According to r2SCAN+D3(BJ), PI3 [R-3] (-0.5% uniaxial strain along [1-100]) has a volume per atom of 39.5 A^3/atom.

According to HSE06 hybrid DFT, titanium vanadium niobium oxide (TiV2NbO8) [Pm, No. 6] has a calculated E_gap of 0.00 eV.

At the DFT (PBE) level, BaZrTe3 [P63/mmc] shows an E_f of -1.17 eV atom⁻¹.

According to DFT (PBEsol), yttrium aluminum oxide (YAlO3) [R32, No. 155] (under 8 GPa pressure) has a calculated lowest direct bandgap of 4.315 eV.

At the MACE-MPA-0 (machine-learned potential) level, a 2D form of niobium selenide (NbSe2) (biaxial strain ε∥ = +1.5%) shows a strain energy of 4.508 meV per atom and an average in-plane stress (tensile positive) of 1.361 N/m.

According to r2SCAN+rVV10, Tl2Y2S3O [Pm, No. 6] has a direction-averaged hole mass mh (harmonic mean) of 0.427 m₀.

According to DFT (PBEsol), CsBSe3 [P21/c] (-3% uniaxial strain along [010]) has a unit-cell parameter a of 7.624 Å, a lattice parameter b of 12.30 Å, a lattice parameter c of 6.187 Å, a ρ_calc of 4.505 g/cm³, an average distance from each atom to its closest neighbor of 2.357 Å and a minimum first-shell distance around Cs of 3.583 Å. As measured, CsBSe3 (P21/c) has a = 7.57, b = 12.791, c = 6.171 Å (X-ray diffraction, on the paper's own axes).

According to DFT (PBE), ordered CsSnCl1.5Br1.5 [P4mm, No. 99] (under uniaxial strain of +1.6% in the [100] direction, other dimensions fixed) has a calculated lowest direct bandgap of 0.723 eV. Measurements on unstrained CsSnCl1.5Br1.5 (alloy, Pm-3m) find a band gap of 2.26 eV (diffuse reflectance).